At the r2SCAN meta-GGA level, PtNi₃Ge₂Si₂ in Pm shows a N(E) within ~0.4 eV of E_F of 0.291 states/eV per atom. According to DFT (PBE), HfMn6Ga6 in P6/mmm (on the lattice of HfMn6Sn6) has a N(E) within ~0.4 eV of E_F of 0.895 states/eV per atom, a spin polarization near the Fermi level of -30.29 % and a maximum site-projected spin moment of 2.639 μB. According to DFT (PBE), t-hafnium dioxide has a ΔE relative to Pca21 of 27.35 meV atom⁻¹. At the PBE+D3(BJ) level, wurtzite zinc(II) selenide shows an elastic stiffness c33 of 122.9 GPa, an elastic stiffness c44 of 21.98 GPa, a Poisson's ratio (Voigt–Reuss–Hill average) of 0.314, a polycrystalline longitudinal sound velocity of 4.337 km/s, a v_t (polycrystal) of 2.260 km/s and an elastic Debye temperature θ_D of 265.2 K. When ZnSe (F-43m) is measured, the Poisson's ratio is 0.306 (polycrystal, ultrasonic pulse-echo overlap), the longitudinal speed of sound is 4.37 km/s, the transverse speed of sound is 2.46 km/s and the Debye temperature is 273 K (from elastic constants, from measured elastic constants). At the rev-vdW-DF2 level, WMoSe₄ in P6̄m2 (remark: without LO-TO splitting) shows an ω_max(Γ) of 343 1/cm. At the DFT (PBEsol) level, BaSr₂Zr₃O₉ in P4/mmm shows a crystallographic density D_x of 5.645 g/cm3, a mean distance to the closest neighbouring atom of 2.240 Å, an a-axis length of 4.153 Å, a cell parameter along the c axis of 12.46 Å and an avg. NN distance at the Zr site (6 neighbors) of 2.076 Å. At the SevenNet-0 (machine-learned potential) level, Tl2InGaSe4 in I-42m (+4.5% uniaxial strain along [001]) shows a strain-induced change in total energy of 9.558 meV atom⁻¹ and an applied uniaxial stress (σ > 0 for tension) of 2.397 GPa. At the DFT (PBEsol) level, SrBaRu₂O₆ in P4/mmm (-1.5% biaxial strain in the (001) plane) shows a lattice strain Δd/d_0 of the (001) planes of 1.252 %. At the DFT (PBE) level, silver nickel oxide in R3̄m (at 5 GPa) shows a volume of 10.6 Å³ per atom. Experimentally, AgNiO2 (R-3m) at ambient pressure has a volume of 11.45 Å³/atom (diffraction). According to DFT (PBEsol), wurtzite GaN in P63mc has an elastic Debye temperature θ_D of 619.0 K. In the lab, it shows a Debye temperature of 600 K (wurtzite). According to DFT (PBEsol), Sr₂CoVO₆ in P4/mmm has a magnetic moment of 0.20 μ_B/atom. At the MACE-MPA-0+D3(BJ) (machine-learned potential) level, MgH4ZnO4 in P2/m (+1.2% biaxial strain in the (100) plane) shows a strain-induced change in total energy of 1.393 meV atom⁻¹ and a half-trace of the in-plane stress tensor (compression negative) of 2.253 GPa. According to DFT (PBE), KY₂CuS₄ in Cmcm (+1% biaxial strain in the (001) plane) (remark: doubtful: the differences between the cells may be largely numerical noise or rounding) has an electron effective mass of 0.71 m0. At the r2SCAN meta-GGA level, BaAl4 in I4/mmm (-0.75% uniaxial strain along [001]) shows a mean strain normal to the load axis of 0.209 %. At the DFT (PBEsol) level, AgCu₄Al₅ in C2/m shows a N(E) within ~0.2 eV of E_F of 0.208 states/eV per atom. At the DFT (PBE) level, ZnInAlO4 in Imma shows a formation energy from the elements of -2.01 eV atom⁻¹. According to HSE06 hybrid DFT, SnSi₄Ge₅ in I4̄m2 (+1% uniaxial strain along [110]) has a theoretical E_g (direct) of 0.790 eV. At the rev-vdW-DF2 level, ZrMoS₄ in P2/m shows a volume of 19.4 Å³ per atom. According to DFT (PBE), Ti₂HfMoC₄ in P2/m (+2.4% uniaxial strain along [001]) has an a-axis length of 5.381 Å, a lattice parameter b of 3.109 Å, a cell parameter along the c axis of 5.546 Å, a crystallographic density D_x of 7.949 g/cm3, a mean distance to the closest neighbouring atom of 2.197 Å and a shortest Mo nearest-neighbour distance of 2.210 Å. At the revTPSS level, Ta₂NbPN₂ in Pm shows a N(E) within ~0.2 eV of E_F of 0.230 states/eV per atom. At the SevenNet-l3i5 (machine-learned potential) level, GeSiO₄ in F4̄3m (remark: without LO-TO splitting) shows an ω_max(Γ) of 1111 1/cm. According to PW91, TiCo₂Cu in P3m1 (remark: doubtful: it includes the strain energy of another functional's geometry) has a formation energy from the elements of 0.12 eV atom⁻¹. According to DFT (PBE), HfTiBN in R3m (+0.5% biaxial strain in the (0001) plane) has an a-axis length of 3.207 Å, a cell parameter along the c axis of 15.86 Å, a crystallographic density D_x of 8.860 g/cm3, a mean distance to the closest neighbouring atom of 2.246 Å, a shortest Ti nearest-neighbour distance of 2.234 Å and a longest Ti bond length in the first coordination shell of 2.250 Å. At the WC level, MoAg in Cmmm (+1.2% biaxial strain in the (010) plane) shows a N(E) within ~0.2 eV of E_F of 0.678 states/eV per atom and a Fermi-surface average of v_F of 5.605 10⁵ m/s. At the PBE+U level, Mn₄PdO₅ in P2/m shows an a-axis length of 5.185 Å, a lattice parameter b of 5.607 Å, a cell parameter along the c axis of 9.103 Å and a lattice parameter β (conventional cell) of 104.8 deg. According to DFT (PBEsol), MgSiO3 in R3c has a formation energy from the elements of -2.72 eV atom⁻¹. When MgSiO3 (enstatite, Pbca) is measured, the formation enthalpy is -1547.8 kJ/mol (298 K). At the PET-OMAD-S (machine-learned potential) level, K₄ZnBiAs in R3m (+1% biaxial strain in the (10-10) plane, other dimensions held) shows a lowest optical-branch frequency at the BZ center (negative for an imaginary mode) of 20.80 1/cm. At the HSE06@PBE level, AlB₅N₆ in R3 (at 6 GPa) shows a theoretical bandgap of 6.57 eV. According to DFT (PBE), In4AlP4As in Cm has a formation energy from the elements of -0.30 eV atom⁻¹. At the DFT (PBEsol) level, TiWSi₄ in F222 shows a formation energy from the elements of -0.53 eV atom⁻¹. At the MS2 level, rock salt mercuric selenide in Fm3̄m (remark: doubtful: it includes the strain energy of another functional's geometry) shows a ΔE relative to P3121 of 2.50 meV atom⁻¹. At the DFT (PBEsol) level, CoNi₂Cu in P2/m (-0.8% uniaxial strain along [010]) shows a magnetic moment of 0.67 μ_B/atom.